Q: What does r2SCAN give for a (31-1)-oriented Ti2Si2O7 surface (No. 12)?
A: The γ_surf is 1.3 J/m^2.

Q: What does r²SCAN+rVV10 give for Cu2CdSnTe3S (Cm)?
A: The modulus of rigidity (G) is 21 GPa and the Young modulus is 56 GPa.

Q: What does r2SCAN give for indium borate (No. 182)?
A: The theoretical smallest direct band-gap energy Eg,dir is 3.99 eV.

Q: What does r²SCAN+U give for MoAg4O5 (No. 82)?
A: The theoretical density is 6.04 g/cm^3 and the decomposition energy (negative if stable) is 33 meV per atom.

Task: estimate the r2SCAN result for La7Rh6 (P63/m).
Answer: theoretical density 7.59 g/cm^3, decomposition energy (negative if stable) 4 meV per atom, cohesive energy per atom 5.39 eV/atom and total density of states (TDOS) at EF 0.52 per eV per atom

Q: What does r²SCANh give for Be6Cd27Tl2S35 (No. 1)?
A: The theoretical VBM–CBM gap is 1.0 eV.

Task: estimate the r²SCAN+rVV10 result for magnesium dodecahydro-closo-dodecaborate (No. 148).
Answer: self-trapped hole (STH) binding energy 0.38 eV and STH level depth 1.05 eV

Q: What does HSE06 give for RhInCs2Te2Se2 (No. 166)?
A: The theoretical smallest direct band-gap energy Eg,dir is 1.06 eV and the theoretical band-gap energy (incl. SOC) is 0.71 eV.

Task: estimate the r2SCAN result for Rh5KP3 (No. 63).
Answer: net magnetization 0.0 Bohr magnetons per atom

Q: What does r2SCAN give for Ni12NbTa3 (No. 123)?
A: The V/N is 12 A^3/atom.

Task: estimate the r2SCAN result for IrRuY2 (No. 51).
Answer: formation energy -0.5 eV/atom

When BaSrTi2O6 (alloy, Pm-3m) is measured, the band gap is 3.46 eV (film, optical absorption edge).
Task: estimate the HSE06 result for BST50 (No. 107).
Answer: theoretical VBM–CBM gap 3.3 eV

Q: What does HSE06+D3 give for ScMgCu2Sr2Ba2O5TeSeF (No. 129)?
A: The formation energy is -2.6 eV/atom.

Q: What does OFR2 give for Hf6MgN3S6 (No. 162)?
A: The net magnetization is 0.0 Bohr magnetons per atom.

Task: estimate the r²SCAN+rVV10 result for CsNi2As2 (I4/mmm).
Answer: theoretical VBM–CBM gap 0.0 eV

Task: estimate the r²SCAN+rVV10 result for In5Ge4Se14 (C2/m).
Answer: formation energy -0.5 eV/atom

Q: What does r2SCAN give for TiAlLaBaO6 (No. 99)?
A: The V/N is 12 A^3/atom.

Task: estimate the r²SCAN+rVV10 result for K6Bi2O (C2/c).
Answer: V/N 34 A^3/atom

Task: estimate the r2SCAN result for Co20CsAs6 (No. 65) (remark: the magnetic order is undecided).
Answer: largest atomic magnetic moment 2.00 Bohr magnetons, μ0M 0.85 T, Fermi-level spin polarization magnitude 35 % and E(lowest non-FM order) − E(FM) 0.0 meV per magnetic atom

Q: What does r²SCAN+rVV10 give for a (0001)-oriented Pa3CsO2N4 surface (No. 164)?
A: The γ_surf is 0.6 J/m^2.

Task: estimate the HSE06 result for V2SiO4 (Pnma).
Answer: theoretical smallest direct band-gap energy Eg,dir 3.13 eV

Task: estimate the r2SCAN result for Hf3NiO8 (No. 1).
Answer: formation energy -3.0 eV/atom

Task: estimate the r2SCAN result for CuNi2La2 (No. 63).
Answer: bulk modulus K 63 GPa

Q: What does r2SCAN give for a (111)-oriented zinc orthovanadate surface (No. 212) (remark: may be polar)?
A: The γ_surf is 1.1 J/m^2.

Task: estimate the r²SCAN+rVV10 result for caesium oxide (No. 87).
Answer: net magnetization 0.0 Bohr magnetons per atom

Q: What does a learned potential, on a structure that the potential relaxed and DFT didn't give for La3NdNi4 (P3m1)?
A: The volume after relaxation with a machine-learning interatomic potential instead of DFT is 24.91 A^3/atom, the MLIP formation energy (MLIP-relaxed structure, no DFT relaxation) is -0.232 eV/atom and the energy relative to competing phases from a machine-learning potential, on a geometry optimized with the potential but not with DFT is 75 meV per atom.

Q: What does r2SCAN give for delafossite copper scandium oxide (No. 166) (remark: no self-trapped carrier was found)?
A: The self-trapped hole (STH) binding energy is 0.00 eV.

Task: estimate the r2SCAN result for Ta2BaRb2O7 (No. 139).
Answer: bulk modulus K 97 GPa

Task: estimate the r2SCAN result for a (310)-oriented Bi4Ca12Na3Se3Br9 surface (No. 223) (remark: may be polar).
Answer: γ_surf 0.5 J/m^2

Q: What does r2SCAN give for a (10-10)-oriented Pb3AgSiSe4Br3 surface (No. 173) (alternate slab termination)?
A: The γ_surf is 0.2 J/m^2.

Q: What does r²SCAN+rVV10 give for HgTa2S4 (P1)?
A: The V/N is 21 A^3/atom.

Task: estimate the r2SCAN result for Ni2CuAl (Pmma).
Answer: bulk modulus K 188 GPa